Computed values

hexagonal LiNbO2 (P63/mmc, no. 194) by r²SCANh => calculated E_gap 2.4 eV
tetragonal Cu6TaNbS8 (P-4m2, no. 115) by DFT-HSE06 => calculated E_gap 2.7 eV
Sr-åkermanite (Sr2MgSi2O7) (P-421m) by DFT-HSE06 => calculated E_gap 6.3 eV [measured: optical gap = 7.0 eV (roughly, between 10 K and room temperature, from the excitation spectra of Eu²⁺)]
tetragonal Ba3Mo2O7 (I4/mmm, no. 139) by PBE0 => calculated E_gap 2.2 eV